Computed values

With DFT-PBE, we obtain for Sc3GaAlN5 (No. 8) a hole mass (harmonic mean over directions) of 0.458 m_e. Calculations on cubic perovskite CsGeI3 with DFT (r2SCAN) yield a volume of 41.7 Å³/atom. When CsGeI3 (R3m) is measured, the volume is 42.79 Å³/atom (293 K, diffraction). Calculations on NbMo (Pm-3m) with PET-OMat-S (machine-learned potential) yield a bulk modulus of 211 GPa. Calculations on VSnSe4 (No. 156) with PBE+D3(BJ) yield a density of states within about 0.2 eV of the Fermi level of 0.424 states/eV per atom, a spin polarisation near the Fermi level of 70.04 % and a largest spin moment on one atom of 1.266 μB.